First-principles data

tetragonal SrSiN2 (space group I-42d), at the lattice parameters of SrGeN2 / GLLB-SC / calculated smallest direct gap 5.450 eV [measured: unstrained SrSiN2 (P21/c): band gap = 4.2 eV (powder, diffuse reflectance)]